formula & symmetry & functional & remark & isotropic shear modulus [GPa] & isotropic Young's modulus [GPa] & isotropic Poisson's ratio & elastic constant C11 [GPa] & elastic constant C12 [GPa] & elastic constant C13 [GPa] & expt. \\
\hline
cubic NaClO$_3$ & - & HSEsol & - & 15.3 & 38.8 & 0.270 & 54.0 & 15.2 & 15.2 & shear modulus 13.56 GPa (cubic, 298 K, Hill average of single-crystal constants, resonance), Poisson's ratio 0.277 (cubic, 298 K, Hill average of single-crystal constants, resonance), C11 49.2 GPa (cubic, single crystal, 298 K), C12 14.2 GPa (cubic, single crystal, 298 K) \\
bcc Fe & Im-3m & r2SCANh & - & 56.8 & 154 & 0.355 & 212 & 159 & 159 & shear modulus 83 GPa (bcc), Young's modulus 200 GPa (bcc, 298 K), Poisson's ratio 0.29 (polycrystal, 295 K), C11 233 GPa (single crystal, 293 K), C12 135 GPa (bcc) \\
B$_6$O & #166 & optB88-vdW & - & 208 & 477 & 0.150 & 584 & 121 & 50.3 & shear modulus 206 GPa (polycrystal), Young's modulus 470 GPa (ceramic, 298 K, with <1% boron, extrapolated to zero porosity) \\
TiFe & Pm-3m & rVV10 & - & 101 & 258 & 0.280 & 385 & 100 & 100 & C11 310 GPa (B2 (CsCl type), ultrasonic resonance and velocity), C12 86 GPa (B2 (CsCl type), ultrasonic resonance and velocity) \\
K$_2$Cd(CN)$_4$ & #227 & optB88-vdW & - & 2.15 & 6.22 & 0.444 & 22.4 & 16.4 & 16.4 & - \\
stibnite Sb$_2$S$_3$ & #62 & PBE0 & - & 11.5 & 28.2 & 0.226 & 13.4 & 9.1 & 6.0 & - \\
bct In & - & SCAN & - & 4.63 & 13.4 & 0.446 & 67.6 & 26.7 & 35.8 & shear modulus 3.73 GPa (face-centred tetragonal), Young's modulus 10.5 GPa (298 K), Poisson's ratio 0.45 (tetragonal), C11 45.35 GPa (bct, single crystal, 300 K), C12 40.06 GPa (tetragonal, single crystal, 300 K, adiabatic), C13 40.51 GPa (tetragonal) \\
wurtzite ZnS & #186 & vdW-DF2 & - & 29.7 & 76.0 & 0.282 & 100 & 42.3 & 29.9 & shear modulus 33.3 GPa (single crystal), Young's modulus 87.3 GPa (single crystal), Poisson's ratio 0.31 (single crystal), C11 124 GPa (single crystal, ultrasonic), C12 66.3 GPa, C13 50.9 GPa \\
Li$_2$GeO$_3$ & #36 & r2SCAN+D3 & - & 45.2 & 114 & 0.261 & 139 & 51.0 & 52.7 & - \\
antifluorite Mg$_2$Ge & - & r2SCAN & - & 49.6 & 115 & 0.157 & 124 & 21.5 & 21.5 & shear modulus 46.8 GPa (Voigt average from measured stiffnesses), C11 117.9 GPa (sound velocities), C12 23 GPa \\
Lu$_2$O$_3$ & #206 & RPBE & - & 66.9 & 173 & 0.290 & 216 & 97.8 & 97.8 & shear modulus 69.31 GPa (Mn2O3 type, polycrystal, 293 K, 96% dense, resonance), Young's modulus 180 GPa (cubic), Poisson's ratio 0.287 (293 K) \\
trippkeite (CuAs$_2$O$_4$) & - & BLYP & it relaxed far from the starting structure & 5.28 & 12.8 & 0.208 & 2.2 & 0.8 & 1.2 & - \\
wurtzite GaN & P63mc & revPBE & - & 102 & 253 & 0.243 & 312 & 106 & 74.6 & shear modulus 120 GPa (isotropic average), Young's modulus 305 GPa (hexagonal, Voigt average of measured single-crystal stiffnesses), Poisson's ratio 0.183 (298 K), C11 359.4 GPa (wurtzite, single crystal, 303 K, resonant ultrasound spectroscopy with laser-Doppler interferometry), C12 145 GPa (298 K), C13 106 GPa (single crystal, 300 K) \\
hcp Y & - & r2SCANh & - & 31.6 & 76.1 & 0.205 & 87.4 & 28.8 & 14.7 & shear modulus 25.5 GPa (α), Young's modulus 65 GPa, Poisson's ratio 0.27 (α), C11 77.9 GPa, C12 28.5 GPa (single crystal, 300 K), C13 21 GPa \\
Ti2SnC MAX phase & P63/mmc & r2SCAN+D3 & - & 106 & 258 & 0.219 & 291 & 88.5 & 81.1 & shear modulus 83.9 GPa, Young's modulus 207.4 GPa, Poisson's ratio 0.24 \\
V$_6$O$_{13}$ & #12 & r2SCANh & - & 76.4 & 201 & 0.316 & 317 & 147 & 96.6 & - \\